| crystal | space group | system | experimental value | functional | result |
|---|---|---|---|---|---|
| TaLi₃O₄ | Pmn2₁, No. 31 | - | TaLi3O4 (alloy, Fm-3m): band gap 4.65 eV | hybrid DFT (HSE06) | calculated band gap 7.03 eV |
| InSc₂Se | R-3m, No. 166 | (11-20) slab, d_slab = 3.6 Å | - | hybrid DFT (HSE06) | calculated band gap 0.00 eV |
| CuAg₂ | P-3m1, No. 164 | - | - | DFT (PBEsol) | density of states within about 0.4 eV of the Fermi level 0.281 states/eV per atom |
| Mo₂SSeTe₂ | C2/m, No. 12 | nanosheet, number of layers: 2 | - | HSE06+D3 | calculated band gap 1.08 eV |